Relaxed structures from a DFT study of W on Si's site in HfSiO4 (I41/amd)

They can include metastable forms and reference structures, such as a clean host or a free molecule. Learned potentials proposed many of the starting structures, and made any amorphous part.

A periodic cell (Hf16O64Si15W, charge -3, net moment 1 μB), relaxed in HSE06 with forces of up to 0.14 eV/Å left:
96
Lattice="6.5812 -6.5812 5.9708 6.5812 6.5812 5.9708 -6.5812 -6.5812 5.9708" pbc="T T T"
O 1.178 -1.756 2.629
O -1.246 -1.619 2.674
O 1.77 0.743 2.7
Si -0.007 -1.637 3.726
Hf 3.217 1.672 3.72
O 3.28 -2.834 4.157
O 3.395 -0.423 4.157
O -0.012 -2.82 4.822
O 0.051 -0.403 4.789
Hf -0.004 -5.017 5.245
Si 3.31 -1.627 5.219
O 4.474 -4.877 5.629
O -2.072 -4.769 5.566
O 2.049 1.636 5.612
O -4.458 -5.037 5.659
O 2.079 -4.894 5.66
O 4.478 1.655 5.689
O 2.104 -1.625 6.298
O 4.512 -1.636 6.298
Si -3.209 -4.954 6.703
Si 3.29 -4.925 6.73
Hf 0.021 -1.637 6.687
Hf 6.592 -1.621 6.657
Si 3.24 1.643 6.717
Hf 6.559 4.99 6.691
O 6.69 -3.682 6.929
O 6.39 -6.2 6.951
O 6.564 0.431 7.139
O 6.546 2.848 7.133
O 0.016 -6.077 7.247
O -0.02 -3.665 7.17
O -2.775 -6.185 7.627
O 3.256 -6.148 7.784
O -3.303 -3.725 7.768
O 3.299 -3.729 7.821
O 3.265 0.427 7.791
O 3.23 2.855 7.794
Hf 3.263 -8.216 8.193
Hf -3.308 -8.123 8.197
Hf 3.363 -1.654 8.217
Si 6.565 1.639 8.217
Si -0.039 -4.85 8.265
W 6.814 -4.853 8.474
O -1.232 -8.214 8.611
O 1.22 -8.156 8.621
O 5.417 -1.848 8.574
O -1.212 -1.666 8.606
O 1.242 -1.675 8.608
O 7.825 -1.657 8.6
O 5.333 1.656 9.249
O 1.178 -4.867 9.331
O 7.774 1.654 9.293
O -1.236 -4.819 9.355
Si 6.704 -2.616 9.352
O 5.226 -5.113 9.469
Si -0.013 -8.191 9.658
Si 0.015 -1.663 9.662
Hf 3.295 1.653 9.711
Hf 9.842 1.684 9.726
Hf 3.235 -4.937 9.763
O 3.257 -9.421 10.104
O 3.245 -7.003 10.123
O 3.254 -2.854 10.134
O 9.843 -2.819 10.101
O 3.365 -0.439 10.106
O 9.889 -0.403 10.133
O 0.001 -9.409 10.71
O 0.005 -0.433 10.684
O -0.022 -6.98 10.751
O 0.008 -2.837 10.783
O 6.526 -0.338 10.95
O 6.483 -2.789 10.953
Hf -0.006 -11.541 11.216
Si 3.293 -8.216 11.181
Hf -0.058 -4.903 11.224
Si 3.298 -1.636 11.198
Si 9.848 -1.624 11.188
Hf 6.474 -4.872 11.303
O 2.013 -4.926 11.658
O 4.412 -4.912 11.709
O 2.089 -8.195 12.252
O 4.504 -8.187 12.253
O 4.461 -1.752 12.294
O 11.06 -1.679 12.26
O 8.658 -1.635 12.275
O 2.068 -1.549 12.254
Hf 6.542 -1.515 12.611
Si 3.203 -4.899 12.754
O 6.581 -6.157 13.161
O 6.602 -3.694 13.177
O 3.234 -6.129 13.802
O 3.213 -3.685 13.811
Hf 3.273 -8.213 14.17
Si 6.575 -4.918 14.214
O 5.342 -4.927 15.263
O 7.793 -4.943 15.284

A periodic cell (Hf16O64Si15W, charge -4), relaxed in HSE06 with forces of up to 0.18 eV/Å left:
96
Lattice="6.5812 -6.5812 5.9708 6.5812 6.5812 5.9708 -6.5812 -6.5812 5.9708" pbc="T T T"
O 1.147 -1.837 2.625
O 1.843 0.56 2.601
O -1.266 -1.625 2.681
Si -0.022 -1.657 3.725
Hf 3.056 1.685 3.714
O 3.274 -2.824 4.172
O 3.388 -0.406 4.188
O -0.026 -2.826 4.834
O 0.068 -0.415 4.777
Si 3.311 -1.619 5.231
Hf 0.005 -5.015 5.256
O -2.059 -4.727 5.535
O 4.484 -4.865 5.637
O -4.439 -5.034 5.651
O 2.086 -4.883 5.659
O 2.031 1.639 5.651
O 4.476 1.677 5.706
O 2.106 -1.624 6.311
O 4.515 -1.637 6.311
Si -3.177 -4.937 6.685
Si 3.297 -4.921 6.731
Hf 0.026 -1.633 6.691
Hf 6.593 -1.638 6.677
Si 3.245 1.646 6.725
Hf 6.547 4.986 6.686
O 6.403 -6.215 6.947
O 6.722 -3.701 6.962
O 6.559 0.418 7.144
O 6.539 2.839 7.123
O -0.015 -3.663 7.174
O 0.048 -6.069 7.251
O -2.69 -6.188 7.542
O -3.272 -3.712 7.741
O 3.252 -6.151 7.773
O 3.298 -3.729 7.823
O 3.276 0.426 7.798
O 3.222 2.859 7.804
Hf 3.244 -8.21 8.193
Hf -3.359 -8.031 8.204
Hf 3.389 -1.662 8.229
Si 6.563 1.635 8.21
Si -0.043 -4.847 8.28
W 6.925 -4.893 8.495
O -1.258 -8.201 8.622
O 1.201 -8.167 8.628
O 5.44 -1.908 8.577
O -1.206 -1.659 8.601
O 1.249 -1.67 8.614
O 7.829 -1.639 8.595
O 5.331 1.66 9.238
O 1.187 -4.865 9.335
Si 6.774 -2.692 9.341
O 7.769 1.65 9.295
O -1.243 -4.807 9.357
O 5.238 -5.141 9.46
Si -0.036 -8.195 9.665
Si 0.017 -1.658 9.66
Hf 3.295 1.658 9.705
Hf 9.849 1.709 9.722
Hf 3.273 -4.936 9.76
O 3.244 -9.415 10.105
O 3.23 -7.004 10.12
O 3.249 -2.848 10.134
O 9.833 -2.788 10.091
O 3.383 -0.438 10.111
O 9.89 -0.376 10.141
O -0.01 -9.413 10.723
O -0.004 -0.425 10.675
O -0.028 -6.988 10.759
O 0.008 -2.828 10.784
O 6.521 -2.784 10.949
O 6.491 -0.328 10.962
Hf 0.001 -11.542 11.234
Si 3.288 -8.21 11.181
Hf -0.081 -4.907 11.204
Si 3.298 -1.636 11.202
Si 9.839 -1.605 11.186
Hf 6.455 -4.869 11.272
O 1.999 -4.921 11.664
O 4.396 -4.901 11.713
O 4.506 -8.169 12.243
O 2.06 -1.531 12.247
O 2.09 -8.19 12.255
O 4.453 -1.783 12.296
O 11.049 -1.675 12.26
O 8.649 -1.62 12.277
Hf 6.521 -1.514 12.617
Si 3.186 -4.877 12.759
O 6.57 -6.155 13.158
O 6.587 -3.687 13.181
O 3.231 -6.114 13.803
O 3.195 -3.665 13.819
Hf 3.274 -8.21 14.173
Si 6.57 -4.914 14.211
O 5.341 -4.923 15.265
O 7.791 -4.945 15.281

A periodic cell (Hf16O64Si15W, charge -2), relaxed in HSE06 with forces of up to 0.40 eV/Å left:
96
Lattice="6.5812 -6.5812 5.9708 6.5812 6.5812 5.9708 -6.5812 -6.5812 5.9708" pbc="T T T"
O 1.207 -1.604 2.624
O -1.229 -1.63 2.662
O 1.739 1.169 2.829
Si 0.005 -1.608 3.719
Hf 3.433 1.657 3.756
O 3.281 -2.838 4.144
O 3.367 -0.422 4.145
O 0.012 -2.803 4.8
O 0.051 -0.371 4.775
Hf -0.008 -5.027 5.223
Si 3.303 -1.631 5.212
O 2.07 -4.897 5.649
O 4.462 -4.897 5.621
O -2.076 -4.846 5.577
O 2.057 1.66 5.571
O -4.479 -5.01 5.684
O 4.491 1.654 5.689
O 2.099 -1.627 6.291
O 4.51 -1.628 6.285
Hf 6.59 -1.624 6.649
Si -3.221 -4.952 6.715
Si 3.277 -4.934 6.725
Hf 0.02 -1.633 6.68
Si 3.22 1.648 6.705
Hf 6.562 4.983 6.687
O 6.612 -3.683 6.928
O 6.355 -6.197 6.971
O 6.571 0.431 7.141
O 6.569 2.855 7.144
O 0.002 -6.082 7.229
O -0.001 -3.663 7.153
O -2.913 -6.184 7.704
O 3.223 -6.163 7.768
O -3.197 -3.714 7.768
O 3.298 -3.734 7.812
O 3.25 0.428 7.774
O 3.231 2.85 7.791
Hf -3.271 -8.189 8.195
Hf 3.273 -8.222 8.192
Si 0.014 -4.85 8.231
Hf 3.334 -1.653 8.203
Si 6.564 1.639 8.22
W 6.695 -4.853 8.479
O -1.218 -8.204 8.618
O 1.229 -8.16 8.615
O 5.395 -1.816 8.574
O -1.207 -1.664 8.611
O 1.238 -1.68 8.61
O 7.825 -1.73 8.604
O 1.201 -4.873 9.318
O -1.16 -4.845 9.346
O 5.334 1.65 9.252
O 7.776 1.65 9.289
O 5.147 -5.196 9.423
Si 6.638 -2.565 9.382
Si 0.006 -8.191 9.66
Si 0.016 -1.663 9.668
Hf 3.288 1.647 9.709
Hf 9.842 1.661 9.735
Hf 3.2 -4.941 9.765
O 3.274 -9.434 10.11
O 3.23 -7.013 10.124
O 3.274 -2.862 10.135
O 9.86 -2.857 10.106
O 3.34 -0.443 10.098
O 9.879 -0.432 10.126
O 0.013 -9.408 10.711
O 0.014 -0.44 10.705
O -0.006 -6.977 10.752
O 0.008 -2.851 10.778
O 6.565 -0.353 10.933
O 6.461 -2.789 10.972
Hf -0.02 -11.535 11.206
Si 3.294 -8.224 11.182
Hf -0.021 -4.907 11.241
Si 3.298 -1.638 11.193
Si 9.853 -1.647 11.188
Hf 6.447 -4.876 11.309
O 2.017 -4.938 11.664
O 4.41 -4.914 11.706
O 4.512 -8.176 12.245
O 2.093 -8.217 12.261
O 4.467 -1.713 12.295
O 8.662 -1.665 12.27
O 11.068 -1.692 12.255
O 2.07 -1.583 12.252
Hf 6.562 -1.519 12.621
Si 3.209 -4.922 12.757
O 6.586 -6.159 13.159
O 6.594 -3.7 13.176
O 3.232 -6.147 13.803
O 3.214 -3.707 13.809
Hf 3.289 -8.228 14.169
Si 6.576 -4.923 14.216
O 5.341 -4.936 15.264
O 7.79 -4.947 15.289

A periodic cell (Hf16O64Si15W, charge +2), relaxed in DD-RSH-CAM with forces of up to 0.16 eV/Å left:
96
Lattice="6.5812 -6.5812 5.9708 6.5812 6.5812 5.9708 -6.5812 -6.5812 5.9708" pbc="T T T"
O -1.2 -1.633 2.648
O 1.2 -1.631 2.648
Si 0 -1.639 3.73
Hf 3.417 1.645 3.769
O 3.3 -2.851 4.153
O 3.304 -0.432 4.154
O 0 -2.834 4.813
O 0 -0.387 4.764
Hf 0 -4.937 5.225
Si 3.294 -1.643 5.225
O -2.104 -4.936 5.636
O 2.104 -4.937 5.637
O -4.551 -4.937 5.688
O 4.55 -4.936 5.687
O 2.095 1.645 5.673
O 4.515 1.645 5.658
O 2.086 -1.636 6.297
O 4.505 -1.633 6.296
Si -3.298 -4.937 6.72
Si 3.298 -4.937 6.72
Hf 0 -1.671 6.713
Hf 6.581 -1.52 6.681
Si 3.302 1.645 6.739
Hf 6.581 4.809 6.681
O 6.578 -6.25 7.077
O 0 -6.137 7.12
O 0 -3.737 7.12
O 6.582 -3.622 7.081
O 6.582 0.462 7.138
O 6.582 2.828 7.139
O -3.302 -6.137 7.801
O 3.305 -6.137 7.802
O -3.304 -3.737 7.802
O 3.305 -3.737 7.802
O 3.31 0.441 7.809
O 3.311 2.848 7.81
Hf -3.289 -8.228 8.211
Hf 3.289 -8.229 8.21
Si 0 -4.937 8.187
W 6.581 -4.937 8.21
Hf 3.29 -1.645 8.21
Si 6.581 1.645 8.234
O -1.203 -8.208 8.611
O 1.204 -8.207 8.611
O -1.203 -1.667 8.611
O 1.204 -1.667 8.611
O 5.381 -1.659 8.619
O 7.782 -1.658 8.619
O -1.182 -4.936 9.282
O 1.183 -4.937 9.281
O 5.268 -4.938 9.343
O 7.896 -4.941 9.34
O 5.381 1.644 9.3
O 7.781 1.644 9.301
Si 0 -8.216 9.682
Hf 3.164 -4.937 9.739
Si 0 -1.658 9.681
Si 6.582 -1.654 9.7
Hf 3.315 1.645 9.707
Hf 9.847 1.645 9.708
O 3.281 -9.432 10.123
O 3.278 -7.013 10.124
O 3.278 -2.86 10.124
O 9.884 -2.86 10.124
O 3.281 -0.441 10.123
O 9.883 -0.441 10.124
O 0 -9.423 10.747
O 6.582 -2.907 10.732
O 0 -0.451 10.746
O 0 -7.003 10.763
O 0 -2.87 10.763
O 6.581 -0.46 10.784
Hf 0 -11.518 11.042
Si 3.288 -8.224 11.196
Hf 0 -4.937 11.195
Si 3.288 -1.649 11.196
Si 9.875 -1.649 11.196
Hf 6.581 -4.937 11.35
O 2.067 -4.937 11.628
O 4.486 -4.937 11.645
O 2.077 -8.214 12.267
O 4.496 -8.217 12.268
O 2.077 -1.658 12.267
O 4.496 -1.657 12.268
O 8.667 -1.656 12.268
O 11.086 -1.66 12.267
Si 3.279 -4.937 12.71
Hf 6.582 -1.622 12.684
O 6.582 -6.143 13.119
O 6.582 -3.73 13.118
O 3.27 -6.14 13.781
O 3.27 -3.733 13.781
Hf 3.292 -8.226 14.181
Si 6.581 -4.937 14.181
O 5.375 -4.936 15.243
O 7.788 -4.936 15.244

A periodic cell (Hf16O64Si15W, charge +1, net moment 1 μB), relaxed in DD-RSH-CAM with forces of up to 0.12 eV/Å left:
96
Lattice="6.5812 -6.5812 5.9708 6.5812 6.5812 5.9708 -6.5812 -6.5812 5.9708" pbc="T T T"
O 1.188 -1.602 2.634
O -1.21 -1.632 2.665
Si 0.001 -1.638 3.731
Hf 3.369 1.653 3.777
O 3.283 -2.837 4.141
O 3.293 -0.426 4.161
O 0.007 -2.846 4.801
O 0.044 -0.427 4.808
Hf 0 -4.937 5.225
Si 3.295 -1.642 5.225
O -4.509 -4.981 5.641
O -2.09 -4.944 5.649
O 2.09 -4.93 5.649
O 4.51 -4.893 5.642
O 2.1 1.636 5.704
O 4.514 1.647 5.66
O 2.1 -1.654 6.309
O 4.51 -1.644 6.288
Si -3.299 -4.938 6.719
Si 3.299 -4.936 6.719
Hf 0.008 -1.665 6.706
Hf 6.589 -1.568 6.673
Hf 6.573 4.857 6.673
Si 3.312 1.64 6.751
O 6.421 -6.223 6.975
O 6.742 -3.651 6.975
O -0.001 -6.138 7.122
O 0.001 -3.736 7.122
O 6.583 0.451 7.141
O 6.58 2.838 7.141
O -3.336 -6.125 7.816
O 3.305 -6.147 7.785
O -3.305 -3.727 7.785
O 3.335 -3.748 7.816
O 3.328 0.431 7.814
O 3.316 2.845 7.819
Hf -3.299 -8.219 8.21
Hf 3.289 -8.23 8.21
Si 0 -4.937 8.194
W 6.581 -4.937 8.21
Hf 3.3 -1.655 8.21
Si 6.581 1.645 8.227
O -1.213 -8.19 8.606
O 1.201 -8.203 8.601
O -1.2 -1.671 8.601
O 1.214 -1.683 8.607
O 5.393 -1.691 8.605
O 7.792 -1.661 8.635
O -1.193 -4.935 9.28
O 1.193 -4.938 9.28
O 5.38 1.644 9.298
O 7.782 1.646 9.298
O 5.296 -5.097 9.445
O 7.867 -4.776 9.445
Si -0.004 -8.206 9.67
Hf 3.213 -4.945 9.747
Si 0.004 -1.668 9.67
Si 6.581 -1.654 9.702
Hf 3.31 1.637 9.714
Hf 9.853 1.652 9.715
O 3.278 -9.438 10.131
O 3.264 -7.023 10.12
O 3.289 -2.866 10.132
O 9.899 -2.85 10.12
O 3.299 -0.455 10.112
O 9.885 -0.435 10.131
O -0.008 -9.418 10.716
O 0.008 -0.455 10.716
O 0.003 -7.004 10.761
O -0.002 -2.87 10.761
O 6.537 -2.865 10.779
O 6.574 -0.446 10.772
Hf 0 -11.518 11.074
Si 3.289 -8.226 11.196
Hf 0 -4.937 11.196
Si 3.286 -1.651 11.196
Si 9.874 -1.648 11.196
Hf 6.581 -4.937 11.317
O 2.067 -4.939 11.63
O 4.482 -4.929 11.675
O 2.087 -8.2 12.271
O 4.502 -8.215 12.26
O 8.661 -1.659 12.26
O 11.076 -1.673 12.271
O 2.071 -1.649 12.259
O 4.482 -1.637 12.28
Si 3.269 -4.933 12.721
Hf 6.574 -1.627 12.676
O 6.583 -6.146 13.121
O 6.579 -3.727 13.121
O 3.266 -6.138 13.79
O 3.254 -3.723 13.785
Hf 3.293 -8.225 14.182
Si 6.581 -4.937 14.181
O 5.372 -4.935 15.241
O 7.791 -4.939 15.241

A periodic cell (Hf16O64Si15W, net moment 2 μB), relaxed in DD-RSH-CAM with forces of up to 0.16 eV/Å left:
96
Lattice="6.5812 -6.5812 5.9708 6.5812 6.5812 5.9708 -6.5812 -6.5812 5.9708" pbc="T T T"
O -1.2 -1.611 2.65
O 1.2 -1.612 2.65
Si 0 -1.643 3.73
Hf 3.307 1.643 3.795
O 3.293 -2.846 4.153
O 3.302 -0.439 4.156
O 0 -2.86 4.793
O 0.002 -0.46 4.83
Hf -0.001 -4.936 5.232
Si 3.294 -1.643 5.226
O -4.496 -4.934 5.624
O 4.495 -4.939 5.623
O -2.089 -4.938 5.661
O 2.09 -4.936 5.659
O 4.52 1.645 5.664
O 2.111 1.643 5.75
O 2.094 -1.652 6.301
O 4.501 -1.625 6.292
Si -3.308 -4.937 6.723
Si 3.308 -4.937 6.723
Hf -0.001 -1.662 6.699
Hf 6.582 -1.594 6.651
Hf 6.583 4.885 6.655
Si 3.333 1.644 6.767
O 6.585 -6.239 6.884
O 6.577 -3.633 6.884
O 0.002 -6.135 7.122
O -0.001 -3.738 7.122
O 6.581 0.446 7.145
O 6.581 2.843 7.145
O -3.34 -6.137 7.802
O 3.337 -6.136 7.803
O -3.337 -3.737 7.803
O 3.34 -3.737 7.803
O 3.346 0.435 7.831
O 3.345 2.855 7.83
Hf -3.299 -8.22 8.211
Hf 3.299 -8.219 8.214
Si 0 -4.937 8.203
W 6.582 -4.937 8.169
Hf 3.298 -1.653 8.212
Si 6.582 1.645 8.224
O -1.212 -8.175 8.592
O 1.212 -8.176 8.591
O -1.212 -1.698 8.592
O 1.212 -1.699 8.592
O 5.382 -1.68 8.62
O 7.781 -1.682 8.621
O -1.203 -4.938 9.278
O 1.204 -4.935 9.277
O 5.382 1.645 9.302
O 7.78 1.644 9.303
O 5.324 -4.94 9.555
O 7.839 -4.934 9.556
Si 0.001 -8.192 9.651
Si 0 -1.682 9.651
Si 6.581 -1.649 9.701
Hf 3.308 1.645 9.722
Hf 9.855 1.645 9.718
Hf 3.274 -4.938 9.769
O 3.29 -9.428 10.123
O 3.278 -7.019 10.128
O 3.28 -2.854 10.126
O 9.884 -2.854 10.127
O 3.289 -0.445 10.123
O 9.873 -0.447 10.123
O 0 -9.415 10.667
O 0 -0.46 10.668
O 0 -7.001 10.754
O -0.001 -2.872 10.755
O 6.581 -2.834 10.801
O 6.582 -0.433 10.764
Hf 0.001 -11.518 11.069
Si 3.288 -8.225 11.196
Hf 0.001 -4.938 11.189
Si 3.288 -1.649 11.195
Si 9.875 -1.649 11.196
Hf 6.58 -4.938 11.295
O 2.061 -4.936 11.635
O 4.471 -4.935 11.722
O 2.08 -8.208 12.262
O 4.489 -8.232 12.27
O 2.081 -1.668 12.262
O 11.082 -1.666 12.264
O 4.488 -1.64 12.271
O 8.675 -1.642 12.271
Si 3.249 -4.937 12.739
Hf 6.58 -1.63 12.671
O 6.581 -6.158 13.129
O 6.582 -3.716 13.129
O 3.236 -6.148 13.801
O 3.236 -3.726 13.801
Hf 3.283 -8.234 14.179
Si 6.581 -4.937 14.174
O 5.364 -4.936 15.227
O 7.8 -4.937 15.227

A periodic cell (Hf16O64Si15W, charge -1, net moment 3 μB), relaxed in DD-RSH-CAM with forces of up to 0.13 eV/Å left:
96
Lattice="6.5812 -6.5812 5.9708 6.5812 6.5812 5.9708 -6.5812 -6.5812 5.9708" pbc="T T T"
O -1.2 -1.592 2.646
O 1.2 -1.593 2.646
Si 0 -1.622 3.724
Hf 3.281 1.645 3.814
O 3.286 -2.84 4.149
O 3.305 -0.437 4.161
O 0 -2.857 4.778
O 0 -0.473 4.859
Hf 0 -4.937 5.225
Si 3.294 -1.643 5.225
O -4.464 -4.936 5.591
O 4.465 -4.937 5.591
O -2.08 -4.937 5.672
O 2.08 -4.937 5.672
O 4.524 1.644 5.669
O 2.119 1.644 5.804
O 2.097 -1.651 6.3
O 4.5 -1.631 6.288
Hf 6.581 -1.655 6.636
Hf 6.581 4.944 6.635
Si -3.315 -4.937 6.726
Si 3.315 -4.937 6.726
Hf 0.001 -1.667 6.694
O 6.582 -6.199 6.769
O 6.581 -3.674 6.769
Si 3.354 1.644 6.787
O 0 -6.133 7.114
O 0 -3.741 7.114
O 6.582 0.438 7.148
O 6.582 2.85 7.148
O -3.345 -6.137 7.804
O 3.344 -6.137 7.804
O -3.344 -3.736 7.804
O 3.345 -3.736 7.804
O 3.371 0.429 7.843
O 3.371 2.86 7.842
Hf -3.305 -8.213 8.211
Hf 3.305 -8.213 8.21
Si 0 -4.937 8.203
W 6.581 -4.937 8.211
Hf 3.305 -1.661 8.21
Si 6.581 1.644 8.218
O -1.215 -8.148 8.578
O 1.216 -8.147 8.578
O -1.215 -1.726 8.578
O 1.216 -1.726 8.578
O 5.381 -1.7 8.616
O 7.782 -1.7 8.616
O -1.206 -4.937 9.272
O 1.206 -4.937 9.273
O 5.385 1.645 9.306
O 7.778 1.645 9.306
Si 0 -8.164 9.633
Si 0 -1.709 9.633
O 5.318 -4.938 9.652
O 7.844 -4.936 9.652
Si 6.581 -1.671 9.695
Hf 3.311 1.644 9.726
Hf 9.852 1.644 9.728
Hf 3.3 -4.937 9.784
O 3.296 -9.421 10.12
O 3.276 -7.018 10.132
O 3.277 -2.855 10.132
O 9.887 -2.856 10.132
O 3.296 -0.452 10.12
O 9.867 -0.452 10.12
O 0.001 -9.399 10.616
O 0 -0.474 10.616
O 6.581 -0.436 10.748
O 0 -6.994 10.752
O 0 -2.879 10.752
O 6.581 -2.82 10.829
Hf 0 -11.518 11.079
Si 3.288 -8.224 11.196
Hf 0 -4.937 11.195
Si 3.288 -1.649 11.196
Si 9.875 -1.649 11.196
Hf 6.582 -4.937 11.311
O 2.058 -4.937 11.639
O 4.463 -4.936 11.775
O 2.082 -8.213 12.26
O 4.485 -8.232 12.271
O 2.081 -1.661 12.26
O 11.081 -1.66 12.259
O 4.485 -1.641 12.271
O 8.678 -1.641 12.271
Hf 6.582 -1.626 12.664
Si 3.228 -4.937 12.758
O 6.581 -6.166 13.146
O 6.582 -3.708 13.146
O 3.211 -6.152 13.813
O 3.21 -3.722 13.814
Hf 3.277 -8.242 14.182
Si 6.582 -4.937 14.181
O 5.352 -4.936 15.216
O 7.811 -4.937 15.216

A periodic cell (Hf16O64Si15W, charge -3, net moment 1 μB), relaxed in DD-RSH-CAM with forces of up to 0.13 eV/Å left:
96
Lattice="6.5812 -6.5812 5.9708 6.5812 6.5812 5.9708 -6.5812 -6.5812 5.9708" pbc="T T T"
O 1.177 -1.731 2.631
O -1.235 -1.615 2.672
O 1.759 0.797 2.734
Si -0.005 -1.627 3.724
Hf 3.237 1.666 3.727
O 3.281 -2.834 4.16
O 3.389 -0.434 4.157
O -0.009 -2.807 4.816
O 0.042 -0.405 4.791
Si 3.308 -1.631 5.217
Hf -0.003 -5.007 5.253
O 4.467 -4.891 5.633
O -2.075 -4.781 5.571
O 2.061 1.64 5.619
O -4.449 -5.025 5.654
O 2.084 -4.896 5.665
O 4.475 1.652 5.694
O 2.109 -1.627 6.294
O 4.504 -1.634 6.292
Hf 6.59 -1.633 6.648
Si -3.211 -4.954 6.701
Si 3.29 -4.927 6.732
Hf 0.02 -1.633 6.685
Si 3.243 1.642 6.72
Hf 6.563 4.992 6.683
O 6.42 -6.204 6.932
O 6.676 -3.687 6.917
O 6.567 0.433 7.141
O 6.551 2.837 7.136
O -0.018 -3.67 7.174
O 0.013 -6.066 7.256
O -2.809 -6.185 7.626
O 3.258 -6.143 7.784
O -3.29 -3.736 7.768
O 3.298 -3.735 7.816
O 3.268 0.432 7.79
O 3.238 2.849 7.794
Hf 3.266 -8.214 8.192
Hf -3.301 -8.131 8.198
Hf 3.358 -1.659 8.213
Si 6.564 1.635 8.217
Si -0.033 -4.847 8.27
W 6.789 -4.846 8.472
O -1.222 -8.202 8.609
O 1.217 -8.155 8.619
O 5.417 -1.852 8.564
O -1.206 -1.67 8.605
O 1.232 -1.679 8.606
O 7.823 -1.681 8.588
O 5.341 1.655 9.25
O 1.175 -4.864 9.334
Si 6.693 -2.608 9.347
O 7.767 1.655 9.293
O -1.227 -4.828 9.353
O 5.216 -5.098 9.491
Si -0.01 -8.186 9.653
Si 0.013 -1.667 9.659
Hf 3.297 1.652 9.711
Hf 9.844 1.679 9.734
Hf 3.236 -4.938 9.768
O 3.266 -9.415 10.104
O 3.247 -7.01 10.127
O 3.255 -2.85 10.136
O 9.847 -2.82 10.105
O 3.356 -0.448 10.105
O 9.884 -0.415 10.131
O 0 -9.396 10.701
O -0.017 -6.985 10.748
O 0.007 -0.443 10.674
O 0.004 -2.836 10.777
O 6.483 -2.774 10.943
O 6.533 -0.319 10.97
Hf -0.008 -11.542 11.212
Si 3.294 -8.218 11.18
Hf -0.057 -4.906 11.227
Si 3.298 -1.638 11.196
Si 9.851 -1.627 11.187
Hf 6.466 -4.864 11.298
O 2.018 -4.928 11.664
O 4.402 -4.913 11.721
O 2.097 -8.199 12.247
O 4.496 -8.191 12.252
O 4.456 -1.743 12.29
O 11.057 -1.676 12.256
O 2.076 -1.567 12.251
O 8.669 -1.637 12.274
Hf 6.545 -1.505 12.604
Si 3.199 -4.905 12.759
O 6.578 -6.148 13.162
O 6.593 -3.707 13.175
O 3.227 -6.127 13.804
O 3.211 -3.699 13.815
Hf 3.273 -8.219 14.171
Si 6.574 -4.919 14.217
O 5.347 -4.93 15.262
O 7.789 -4.941 15.28

A periodic cell (Hf16O64Si15W, charge -4), relaxed in DD-RSH-CAM with forces of up to 0.22 eV/Å left:
96
Lattice="6.5812 -6.5812 5.9708 6.5812 6.5812 5.9708 -6.5812 -6.5812 5.9708" pbc="T T T"
O 1.144 -1.816 2.628
O 1.833 0.587 2.632
O -1.257 -1.622 2.679
Si -0.022 -1.651 3.724
Hf 3.055 1.684 3.723
O 3.275 -2.826 4.177
O 3.379 -0.421 4.187
O -0.024 -2.815 4.83
O 0.058 -0.424 4.783
Si 3.308 -1.625 5.231
Hf 0.006 -5.002 5.263
O -2.06 -4.738 5.538
O -4.43 -5.022 5.645
O 4.476 -4.877 5.638
O 2.094 -4.886 5.664
O 2.042 1.638 5.665
O 4.475 1.672 5.709
O 2.111 -1.627 6.309
O 4.507 -1.635 6.308
Si -3.177 -4.938 6.68
Si 3.298 -4.923 6.734
Hf 0.022 -1.635 6.691
Hf 6.595 -1.641 6.663
Si 3.253 1.645 6.73
Hf 6.552 4.987 6.683
O 6.43 -6.217 6.929
O 6.712 -3.699 6.949
O 6.561 0.422 7.146
O 6.542 2.831 7.126
O -0.013 -3.667 7.179
O 0.04 -6.059 7.259
O -2.724 -6.191 7.536
O -3.267 -3.726 7.742
O 3.257 -6.144 7.777
O 3.3 -3.735 7.82
O 3.278 0.431 7.8
O 3.23 2.853 7.805
Hf 3.247 -8.208 8.195
Hf -3.356 -8.035 8.199
Hf 3.381 -1.665 8.227
Si 6.564 1.633 8.21
Si -0.038 -4.844 8.283
W 6.911 -4.889 8.496
O -1.25 -8.191 8.62
O 1.2 -8.166 8.627
O 5.439 -1.913 8.56
O -1.202 -1.66 8.599
O 1.238 -1.672 8.612
O 7.826 -1.659 8.579
O 5.338 1.657 9.237
O 1.185 -4.862 9.336
Si 6.76 -2.675 9.337
O 7.762 1.652 9.295
O -1.233 -4.812 9.357
O 5.231 -5.126 9.486
Si -0.033 -8.189 9.659
Si 0.014 -1.66 9.657
Hf 3.3 1.659 9.706
Hf 9.846 1.705 9.72
Hf 3.274 -4.94 9.769
O 3.253 -9.409 10.105
O 3.234 -7.009 10.123
O 3.253 -2.845 10.134
O 9.836 -2.781 10.096
O 3.373 -0.447 10.11
O 9.884 -0.385 10.141
O -0.015 -9.401 10.712
O -0.001 -0.434 10.668
O -0.026 -6.989 10.754
O 0.003 -2.823 10.779
O 6.52 -2.779 10.94
O 6.503 -0.305 10.991
Hf 0.001 -11.544 11.232
Si 3.289 -8.212 11.18
Hf -0.078 -4.906 11.207
Si 3.298 -1.639 11.2
Si 9.842 -1.605 11.187
Hf 6.454 -4.868 11.269
O 2.006 -4.921 11.668
O 4.391 -4.902 11.723
O 2.096 -8.196 12.248
O 4.498 -8.177 12.243
O 2.066 -1.545 12.244
O 4.45 -1.773 12.289
O 11.048 -1.667 12.258
O 8.661 -1.619 12.277
Hf 6.522 -1.506 12.612
Si 3.185 -4.884 12.763
O 6.567 -6.148 13.16
O 6.579 -3.702 13.177
O 3.227 -6.116 13.803
O 3.197 -3.679 13.82
Hf 3.272 -8.218 14.17
Si 6.568 -4.917 14.214
O 5.345 -4.926 15.264
O 7.787 -4.942 15.276
